Computed values

Task: estimate the HSE result for GaZnNi (space group #131).
Answer: theoretical band gap 0.00 eV

Q: What does DD-RSH-CAM+SOC give for Zn3BeTe4 (space group #115) (+2.4% (100) biaxial strain)?
A: The theoretical band gap is 2.39 eV.

Task: estimate the GGA-PBEsol result for Al2BP2As (space group P3m1) (-1% biaxial strain in the (10-10) plane).
Answer: theoretical band gap 0.83 eV

Task: estimate the LDA result for Te (space group #221) (1.5 GPa).
Answer: theoretical band gap 0.00 eV
Measurements on Te (P3121) at ambient pressure find a band gap of 0.34 eV (300 K).

Q: What does HSE give for Al2InScN4 (space group #12)?
A: The theoretical band gap is 3.24 eV.

Task: estimate the HSEsol result for Mg3ZnO4 (space group Pm-3m).
Answer: theoretical band gap 4.07 eV

Task: estimate the WC result for TiO2 (space group Pna21) (+2% uniaxial strain along [010], other dimensions held).
Answer: theoretical band gap 3.24 eV
Experimentally, unstrained TiO2 (phase not stated) has a band gap of 3.0 eV (298 K).

Task: estimate the CAM-B3LYP result for Mg3Hg3Se5Te (space group #156).
Answer: theoretical band gap 3.18 eV

Task: estimate the evGW0@r²SCAN result for In2CdSeTe3 (space group #1).
Answer: theoretical band gap 1.81 eV

Task: estimate the HSE result for SrCO3 (space group C2/m).
Answer: theoretical band gap 6.15 eV

Task: estimate the LDA result for ZnPbRb2F6 (space group #225) (7.5 GPa).
Answer: theoretical band gap 3.73 eV

Task: estimate the r²SCAN0 result for SiGeO4 (space group #9) (+1.6% (001) biaxial strain).
Answer: theoretical band gap 7.77 eV

Q: What does HSE give for AuAg3Se2 (space group #155)?
A: The theoretical band gap is 0.65 eV.
When AuAg3Se2 (I4132) is measured, the band gap is 0.9 eV (powder, diffuse reflectance).

Task: estimate the HSE result for PtCoRuV (space group #2).
Answer: theoretical band gap 0.00 eV

Q: What does r²SCAN give for SnInAg2Ba (space group #119)?
A: The theoretical band gap is 0.00 eV.

Q: What does DD-r²SCANH give for CdMgS2 (space group #1)?
A: The theoretical band gap is 3.74 eV.